First-principles data

Task: estimate the DFT-PBEsol result for HIrS2 (R3m).
Answer: orientationally averaged effective hole mass (harmonic average) 0.922 m_e

Task: estimate the DFT (r2SCAN) result for SrCdO2 (P3121) (on the lattice of SrZnO2).
Answer: mean nearest-neighbour distance 2.095 Å and avg. NN distance at the Cd site (4 neighbors) 2.090 Å

Q: What does hybrid DFT (HSE06) give for BaMgAu2Zn (I-4m2)?
A: The calculated bandgap energy is 0.00 eV.

As measured, SiO2 (amorphous, fused silica) has a band gap of 9.0 eV (298 K).
Q: What does DFT (LDA) give for SiO2 (R32)?
A: The calculated bandgap energy is 5.56 eV.

Q: What does PET-MAD-S 1.6 (machine-learned potential) give for Tl3In2I5 (C2/m)?
A: The lowest optical-branch frequency at the BZ center (negative for an imaginary mode) is 23.47 cm^-1.

Task: estimate the hybrid DFT (HSE06) result for CsRbBi2S4 (C2).
Answer: lowest optical-branch frequency at the BZ center (negative for an imaginary mode) 35.14 cm^-1

When unstrained HfSi (Pnma) is measured, the volume is 16.97 Å³/atom (diffraction).
Q: What does HSE12s give for FeB-type HfSi (Pnma) (+0.5% isotropic strain within the (100) plane)?
A: The atomic volume is 17.1 Å³/atom.

Q: What does hybrid DFT (HSE06) give for In3Al2GaSb6 (C2/m)?
A: The lowest optical-branch frequency at the BZ center (negative for an imaginary mode) is 45.56 cm^-1.